{"compound": "SiNbO4", "space_group": "No. 119", "method": "SevenNet-l3i5 (machine-learned potential)", "volume [Å³/atom]": 11.4}
{"compound": "ScMnGe", "space_group": "P-62m", "method": "HISS", "net moment [μB/atom]": 1.31}
{"compound": "orthorhombic W3In2O12", "system": "biaxially strained by +3% in the (001) plane", "method": "DFT-PBEsol", "calculated band gap [eV]": 4.29}
{"compound": "Nb4Ta3Hf", "space_group": "No. 65", "method": "DFT (LDA)", "density of states within about 0.2 eV of the Fermi level [states/eV per atom]": 1.599}
{"compound": "Mn3FeCo4", "space_group": "Pmmm", "method": "PET-OMat-S (machine-learned potential)", "lowest optical phonon at the zone centre (negative if imaginary) [cm⁻¹]": 113.9}
{"compound": "Cd3BeS4", "space_group": "No. 121", "method": "DFT-r2SCAN", "elastic Debye temperature [K]": 279.5}
{"compound": "GeO2", "space_group": "No. 194", "experimental value": "GeO2 (P42/mnm): volume = 9.26 Å³/atom (diffraction)", "method": "rigid-ion Morse (force field)", "volume [Å³/atom]": 20.8}
{"compound": "Ru3PtAl4", "space_group": "R-3m", "method": "TM", "density of states within about 0.2 eV of the Fermi level [states/eV per atom]": 0.346}
{"compound": "ordered Ga0.2Al0.8P0.8As0.2", "space_group": "No. 82", "method": "PBEsol+D3(BJ)", "remark": "doubtful", "mean electron mass [m_e]": 0.32}
{"compound": "Al5NAs3Sb", "space_group": "No. 8", "method": "DFT-r2SCAN", "volume [Å³/atom]": 21.9}
{"compound": "MgBa2As2", "space_group": "No. 36", "method": "DFT-HSE06", "calculated band gap [eV]": 1.50}
{"compound": "Al5Ni2PtCo2", "space_group": "No. 123", "method": "DFT-r2SCAN", "density of states within about 0.4 eV of the Fermi level [states/eV per atom]": 0.433, "energy relative to the P4mm order with 9% unlike pairs [meV/atom]": 0.259}
{"compound": "ordered ScHf2.5Zr0.5N4", "space_group": "No. 139", "system": "biaxially strained by -1% in the (110) plane", "method": "DFT-PBEsol", "volume [Å³/atom]": 11.1}
{"compound": "Mo3Te2S2", "space_group": "No. 12", "method": "N12", "remark": "doubtful: it includes the strain energy of another functional's geometry", "energy of formation [eV/atom]": -0.39}
{"compound": "D019 AlTi3", "system": "applied [1-100]–[0001] shear of +5.4%", "method": "DFT-r2SCAN", "energy relative to the unstrained cell [meV/atom]": 10.25, "shear stress [GPa]": 3.663}
{"compound": "ordered RbKMgSn0.5Si0.5", "space_group": "No. 38", "method": "vdW-DF-cx", "remark": "doubtful: it includes the strain energy of another functional's geometry", "energy of formation [eV/atom]": -0.14}
{"compound": "Fe3Mn", "space_group": "No. 166", "method": "DFT (LDA)", "density of states within about 0.2 eV of the Fermi level [states/eV per atom]": 1.254, "mean Fermi velocity [10⁵ m/s]": 2.633, "spin polarisation near the Fermi level [%]": 45.57, "largest spin moment on one atom [μB]": 2.027}
{"compound": "C4H5BrClN3", "space_group": "No. 2", "system": "at p = 1 GPa", "method": "rVV10", "remark": "without LO-TO splitting", "top optical phonon [cm-1]": 3395}
{"compound": "rhombohedral Sb", "space_group": "No. 166", "system": "applied [11-20]–[0001] shear of +1.5%", "experimental value": "unstrained Sb (amorphous): band gap = 0.1 eV", "method": "r²SCAN+D3(BJ)", "calculated band gap [eV]": 0.00}
{"compound": "Ag12Ni3CuNb8", "space_group": "No. 166", "method": "BEEF-vdW", "density of states within about 0.4 eV of the Fermi level [states/eV per atom]": 1.227, "spin polarisation near the Fermi level [%]": -18.58, "largest spin moment on one atom [μB]": 0.689}
{"compound": "ordered BCl0.5Br2.5", "space_group": "No. 6", "system": "at p = 2 GPa", "method": "DSH", "calculated smallest direct gap [eV]": 6.627}
{"compound": "Mg3RuPd2Sn3", "space_group": "P-62m", "method": "DFT-HSE06", "remark": "doubtful: it includes the strain energy of another functional's geometry", "energy of formation [eV/atom]": -0.53}
{"compound": "PbRbCl3", "space_group": "No. 140", "method": "MACE-MPA-0 (machine-learned potential)", "volume [Å³/atom]": 35.5}
{"compound": "Mg2CdSe2Te", "space_group": "Cmc21", "method": "DFT-PBEsol", "mean electron mass [m_e]": 0.15}
{"compound": "ScSeF", "space_group": "No. 186", "method": "DFT-HSE06", "calculated band gap [eV]": 2.86}
{"compound": "Ga2MgSiAs4", "space_group": "No. 5", "method": "DFT-HSE06", "energy relative to the I-42m order [meV/atom]": 23.19}
{"compound": "WSi", "space_group": "No. 198", "system": "cell parameters taken from CrSi", "method": "DFT-r2SCAN", "density of states within about 0.2 eV of the Fermi level [states/eV per atom]": 0.443}
{"compound": "rock-salt YSe", "space_group": "Fm-3m", "method": "BLYP", "energy of formation [eV/atom]": -1.76}
{"compound": "orthorhombic PdSi", "method": "optB88-vdW", "bulk modulus [GPa]": 136}
{"compound": "NaAg2AlF6", "space_group": "Fm-3m", "method": "MS-B86bl", "mean electron mass [m_e]": 0.50}
{"compound": "Sc2PSe", "space_group": "Pmmn", "system": "+1.5% biaxial strain in the (001) plane", "method": "r²SCAN+SOC", "calculated band gap [eV]": 0.00}
{"compound": "33R-SiC", "system": "at p = 12 GPa", "experimental value": "SiC (3C, F-43m) at ambient pressure: smallest direct gap = 6.0 eV (298 K)", "method": "DFT-r2SCAN", "calculated smallest direct gap [eV]": 3.573}